Ti2Zr2HfN5 (R-3m)
functional: PBEsol
calculated energy gap: 0.00 eV

trigonal GeSb4Te7, +2.4% equibiaxial strain in (0001)
functional: HSE06@PBE
remark: doubtful: the step to a band edge, which was taken from another method's bands, may not hold here
calculated E_g^dir: 0.203 eV

SnO2 (P4_2/nmc)
functional: PBE+U
effective mass of electrons: 0.14 mₑ
measured: SnO2 (P42/mnm): electron mass 0.3 m_e (density-of-states)

InScO3 (R3c)
functional: PBE
E_form: -2.51 eV atom⁻¹

NbO2, 2D form, +1.6% uniaxial strain along the shortest lattice vector, other dimensions fixed
functional: PBE
remark: doubtful: the cells may differ in a second way, such as a distortion that only some of them made, so their differences needn't come from the stated change
average DOS within approximately ±0.2 eV of the Fermi level: 0.667 states/eV per atom
strain energy per atom: 2.058 meV/atom
uniaxial stress (tension positive): 2.726 N/m

orthorhombic PdSi
functional: PBE
mean atomic volume: 15.0 Å³ per atom
measured: volume 14.65 Å³/atom (diffraction)

Sn5Ge11 (Pm)
functional: r²SCAN
calculated energy gap: 0.00 eV

ZnBeO2 (I-42d)
functional: PBE
E_form: -2.05 eV atom⁻¹

AlScN2 (P3m1), -3.6% [11-20] uniaxial strain
functional: GW (G0W0 from PBEsol)
calculated E_g^dir: 4.467 eV

SnZn6O8 (Fm-3m)
functional: LDA
incompressibility: 169 GPa

TaTlCa2O6 (P4/mmm)
functional: SevenNet-0 (machine-learned potential)
E_form: -2.21 eV atom⁻¹

CsKHCl (P4mm)
functional: GW (G0W0 from PBE)
calculated energy gap: 5.24 eV

baddeleyite TiO2, -1.6% equibiaxial strain in (001)
functional: PBEsol
first-shell O bond distance (max.): 2.139 angstrom
strain perpendicular to the (001) plane: 1.317 %

3C-SiC (F-43m), -3% equibiaxial strain in (110)
functional: PBEsol
static ε_r: 10.2
measured: unstrained SiC (3C, F-43m): static permittivity 9.7 (298 K)

CrW3O12 (P4/mmm)
functional: PBE
mean atomic volume: 13.6 Å³ per atom

HgCdS2 (P-4m2), [110] axis strained by +2%, remaining dimensions unchanged
functional: PBEsol
minimum optical phonon frequency ω_min at the Γ point (imaginary modes negative): 36.57 cm⁻¹

CdZn2O3 (Imm2), -0.75% biaxial strain in the (001) plane
functional: HSE06@PBE
calculated energy gap: 1.73 eV

Zr2Ca3O7 (I4/mmm)
functional: SevenNet-l3i5 (machine-learned potential)
mean atomic volume: 14.7 Å³ per atom

SrCaCu2Sb2 (P-3m1), -2% uniaxial strain along [0001]
functional: PBE+D4
remark: doubtful
average DOS within approximately ±0.2 eV of the Fermi level: 0.057 states/eV per atom

Ge2ZnO3 (P4mm)
functional: rev-vdW-DF2
hole effective mass (harmonic mean over directions): 0.965 mₑ

L12 Sn3La (Pm-3m), +2.25% [001] uniaxial strain
functional: PBEsol
density ρ: 7.700 g/cm^3
average nearest-neighbor distance ⟨d_NN⟩: 3.321 angstrom
min. Sn–1NN distance: 3.321 angstrom
first-shell Sn bond distance (max.): 3.372 angstrom
mean transverse strain ε_trans: -0.727 %

GaLiLa4O8 (C2/m)
functional: PBE
effective mass of electrons: 0.93 mₑ

MoWSe4, 2D form, biaxial strain ε_∥ = +3%
functional: r²SCAN
minimum optical phonon frequency ω_min at the Γ point (imaginary modes negative): 97.67 cm⁻¹

CdBe3O4 (Pm), in the Be3ZnO4 lattice
functional: HSE06@PBE
calculated E_g^dir: 4.272 eV

rock-salt LiCl (Fm-3m)
functional: r²SCAN
melting point: 812.2 K
measured: melting point 606 °C, or 879 K

Na5H7Se4O18 (P-1), +2.4% biaxial strain parallel to (010), zero out-of-plane strain
functional: HSE06@PBE
calculated E_g^dir: 5.628 eV

W3NbS4Se4 (Pm), +0.75% [010] uniaxial strain
functional: r2SCAN+D3(BJ)
mean atomic volume: 19.7 Å³ per atom

Al2SrSi2 (P-3m1)
functional: PW91
calculated energy gap: 0.00 eV

In3Te2S (P-3m1), +0.75% equibiaxial strain in (0001)
functional: MACE-MPA-0 (machine-learned potential)
strain energy per atom: 0.583 meV/atom
average in-plane stress (tensile positive): 0.441 GPa

Ga2In2N3As (Pmm2)
functional: PET-MAD-S 1.6 (machine-learned potential)
mean atomic volume: 15.9 Å³ per atom

SiGe7 (Pmm2)
functional: LDA
mean atomic volume: 21.5 Å³ per atom

2H-CuAlO2 (P63/mmc)
functional: LDA
mean atomic volume: 9.6 Å³ per atom
measured: volume 9.99 Å³/atom (diffraction)